Computed values

Crystal & Space group & Case & observed & Theory & Remark & Result \\
\hline
Pb3ZnTe4 & C2/m & - & - & GFN1-xTB (tight binding) & - & lowest optical-branch frequency at the BZ center (negative for an imaginary mode) 54.35 cm-1 \\
monoclinic Ag$_2$ZnSiO$_4$ & Pc & +1% uniaxial strain along [001] & - & r2SCAN & without LO-TO splitting & maximum zone-center phonon frequency (no LO-TO splitting) 929 cm-1 \\
monoclinic aluminum antimonate & P2/c & - & - & PBEsol & - & direction-averaged optical dielectric constant 4.188; directionally averaged long-wavelength refractive index 2.046 \\
trigonal Ca$_2$H$_2$O$_2$ClBr & P3m1 & on the lattice of Pb2H2O2ClBr & - & r2SCAN & without LO-TO splitting & maximum zone-center phonon frequency (no LO-TO splitting) 3744 cm-1 \\
PbGe3 & R-3m & on the lattice of SnGe3 & - & HSE06 & - & density of states within about 0.2 eV of the Fermi energy 0.054 states/eV per atom \\
orthorhombic Ga$_2$AlP$_3$ & Cmc2$_1$ & - & - & HISS & - & calculated energy gap 2.61 eV \\
rhombohedral TaMo$_6$ & R$\bar{3}$m & +2% biaxial strain in the (0001) plane & - & r2SCAN & - & density of states within about 0.2 eV of the Fermi energy 0.495 states/eV per atom; E$_{strain}$ 15.18 meV atom⁻¹; mean biaxial stress (tension positive) 7.625 GPa \\
orthorhombic La$_3$Zn$_2$ & Immm & - & - & r2SCAN & - & V/N 28.2 Å3/atom \\
trigonal HfRePtSe$_6$ & P3m1 & - & - & rVV10 & - & density of states within about 0.2 eV of the Fermi energy 0.399 states/eV per atom; degree of spin polarisation around E$_F$ 56.37 %; maximum atom-resolved spin moment 0.799 Bohr magnetons \\
rhombohedral CaGeF$_6$ & R$\bar{3}$m & - & - & PBEsol & - & E$_f$ -2.99 eV atom⁻¹ \\
Co2Fe7 & P-31m & - & - & HSEsol & doubtful: the cells may be in different spin or electronic states, so their differences needn't come from the stated change & V/N 9.5 Å3/atom \\
monoclinic Ti$_2$Zr$_2$N$_3$ & C2/m & on the lattice of Ti2V2N3 & - & HISS & - & density of states within about 0.2 eV of the Fermi energy 0.283 states/eV per atom \\
tetragonal ordered PbS$_{0.5}$Se$_{0.25}$Te$_{0.25}$ & P4mm & +3% uniaxial strain along [100] & - & r2SCAN+SOC & - & E$_{strain}$ 4.191 meV atom⁻¹; applied uniaxial stress (σ > 0 for tension) 1.420 GPa \\
orthorhombic ordered KAuSe$_{0.5}$S$_{0.5}$ & Pmc2$_1$ & - & - & PET-MAD-S 1.6 (machine-learned potential) & - & bulk modulus K 12 GPa \\
monoclinic CdMg$_2$S$_2$O & Cm & - & - & PBEsol & - & hole effective mass (harmonic mean over directions) 0.472 mₑ; shear modulus (VRH average) 19.57 GPa; VRH-averaged elastic modulus E 53.53 GPa; highest Γ-point phonon frequency of the simulation cell 473.7 cm-1; mixing energy relative to CdMg$_2$O$_3$ and CdMg$_2$S$_3$ in the P3m1 structure 48.37 meV atom⁻¹; Hill-averaged Poisson ratio 0.368 \\
pyroxene-type BiGaO$_3$ & - & -1.2% uniaxial strain along [001] & - & r2SCAN & - & first-shell Ga bond distance (max.) 1.867 Å; average transverse strain 0.302 % \\
LiSrSb & P-6m2 & - & - & PBEsol+D3 & - & calculated E$_g$ (direct) 0.934 eV \\
rhombohedral magnesium cyanamide & R$\bar{3}$m & +1% uniaxial strain along [0001] & - & PET-MAD-S 1.6 (machine-learned potential) & - & orientation-averaged phonon thermal conductivity at 300 K 24.53 W/mK; lattice contribution to the thermal conductivity normal to the c axis at 300 K 22.72 W/mK; lattice thermal conductivity κ$_L$ along c at 300 K 28.15 W/mK; mean κ$_{lat}$ of the monoisotopic crystal at T = 300 K 25.47 W/mK \\
tetragonal Al$_3$AsSb$_2$ & I$\bar{4}$m2 & - & - & PET-OMAD-S+D3(BJ) (machine-learned potential) & - & elastic constant C$_{44}$ 40.08 GPa; Hill-averaged Poisson ratio 0.285; Vickers hardness predicted by an empirical model 4.567 GPa; isotropic aggregate V$_P$ 4.873 km s⁻¹; v$_t$ (polycrystal) 2.672 km s⁻¹; Debye temperature Θ$_D$ from the average sound velocity 299.0 K \\
rhombohedral Li$_4$SrSb$_2$ & R$\bar{3}$m & - & - & r2SCAN & - & hole effective mass (harmonic mean over directions) 0.324 mₑ \\
orthorhombic Cu$_2$VTe$_2$S$_2$ & Cmm2 & - & - & r2SCAN & doubtful: it includes the strain energy of another functional's geometry & mixing energy relative to Cu$_2$VS$_4$ and Cu$_2$VTe$_4$ in the P$\bar{4}$2m structure -22.78 meV atom⁻¹ \\
Ga2Al2As3Sb & Cmm2 & - & - & r2SCAN & - & isotropic aggregate V$_P$ 5.182 km s⁻¹; v$_t$ (polycrystal) 3.013 km s⁻¹; Debye temperature Θ$_D$ from the average sound velocity 343.3 K \\
hexagonal Zr$_3$Ga & P6$_3$/mmc & - & - & HSE06 & without LO-TO splitting & maximum zone-center phonon frequency (no LO-TO splitting) 234 cm-1 \\
tetragonal indium monosulfide & I4/mmm & - & InS (Pnnm): volume = 23.29 Å³/atom (diffraction) & rev-vdW-DF2 & - & V/N 22.4 Å3/atom \\
rhombohedral Ti$_2$PdAl$_3$ & R$\bar{3}$m & on the lattice of Zr2PdAl3 & - & PBEsol & - & density of states within about 0.2 eV of the Fermi energy 0.848 states/eV per atom; degree of spin polarisation around E$_F$ -7.16 %; maximum atom-resolved spin moment 0.766 Bohr magnetons \\
tetragonal MoNi & P4/nmm & - & - & r2SCAN & - & lowest optical-branch frequency at the BZ center (negative for an imaginary mode) -36.01 cm-1 \\
AuCuSc2O4 & P-6m2 & at 4 GPa & - & HSE06 & - & cell parameter a 3.198 Å; unit-cell parameter c 11.70 Å; crystal density 6.643 g cm⁻³; ⟨d$_{NN}$⟩ 1.966 Å; average Sc-site bond length (6 nearest neighbors) 2.100 Å \\
Ca2Cu4SeS3 & Cm & - & - & PBEsol+U & - & calculated energy gap 1.56 eV \\
tetragonal CaAl$_2$Se$_4$ & I422 & - & - & PBEsol & - & shear modulus (VRH average) 21.30 GPa; VRH-averaged elastic modulus E 53.82 GPa; elastic constant C$_{11}$ 49.41 GPa; elastic constant C$_{12}$ 30.08 GPa; elastic constant C$_{13}$ 19.65 GPa \\
chalcopyrite ZnGeAs2 & I-42d & -2% uniaxial strain along [100] & unstrained ZnGeAs2 (chalcopyrite, I-42d): band gap = 1.15 eV (at Γ) & DD-r2SCANH & - & calculated energy gap 0.92 eV \\
trigonal LaY$_2$NC$_2$ & P$\bar{3}$m1 & +2% biaxial strain in the (0001) plane & - & LDA & - & V/N 16.5 Å3/atom \\
trigonal ordered In$_{0.5}$Ga$_{0.5}$P & P3m1 & -0.75% uniaxial strain along [1-100] & - & GFN1-xTB (tight binding) & - & V/N 24.0 Å3/atom \\